{"compound": "SnGe2N4", "space_group": "P21/m", "system": "-1.5% biaxial strain parallel to (100)", "method": "MACE-MPA-0 (machine-learned potential)", "E_strain [meV per atom]": 5.006, "direction-averaged in-plane stress σip (positive for tension) [GPa]": -3.808}
{"compound": "YInGa2Al2Sb6", "space_group": "Cm", "method": "HSE06@PBE", "theoretical bandgap energy [eV]": 0.86}
{"compound": "SnSe2", "system": "sheet", "method": "PBEsol", "lowest zone-center optical phonon frequency (negative if imaginary) [cm-1]": 109.7}
{"compound": "4H-carborundum", "system": "initially P63mc, polymorph 1", "method": "rVV10", "volume [Å³ per atom]": 10.6, "measured": "SiC (24-layer polytype, R3m): volume 10.37 Å³/atom (diffraction)"}
{"compound": "Mo2Se3Te", "space_group": "P3m1", "system": "+1.5% biaxial strain parallel to (0001)", "method": "PBE+D3(BJ)", "out-of-plane strain normal to (0001) [%]": -0.619}
{"compound": "GaAl", "space_group": "Cm", "method": "PBEsol", "shortest Ga–neighbor distance in the first coordination shell [Å]": 2.829, "maximum first-shell Ga–neighbour separation r_max [Å]": 3.012}
{"compound": "WS2 (tungsten disulphide)", "space_group": "P63/mmc", "system": "-1% biaxial strain parallel to (0001)", "method": "HSE06", "theoretical smallest direct gap [eV]": 2.568, "measured": "unstrained WS2 (P63/mmc): smallest direct gap 1.98 eV (300 K, A exciton transition energy, exciton binding not added)"}
{"compound": "Sc3YB2N6", "space_group": "Cm", "system": "-2% biaxial strain parallel to (100)", "method": "PBEsol", "conduction-band effective mass [m₀]": 1.13}
{"compound": "InAlNSb", "space_group": "P3m1", "method": "PBEsol", "density of states within about 0.2 eV of the Fermi energy [states/eV per atom]": 0.241}
{"compound": "SiGe2C", "space_group": "P-4m2", "system": "+1.5% strain along [100], no Poisson relaxation", "method": "GFN1-xTB (tight binding)", "remark": "without LO-TO splitting", "highest-frequency Γ mode without LO–TO splitting [cm-1]": 446}
{"compound": "AgCu3Ni2Sn2", "space_group": "Amm2", "system": "+3% biaxial strain in the (010) plane, other dimensions held", "method": "r²SCAN", "theoretical bandgap energy [eV]": 0.00}
{"compound": "PbSi7C4Ge4", "space_group": "P3m1", "system": "external pressure of 7.5 GPa", "method": "PBE", "density of states within about 0.4 eV of the Fermi energy [states/eV per atom]": 0.272}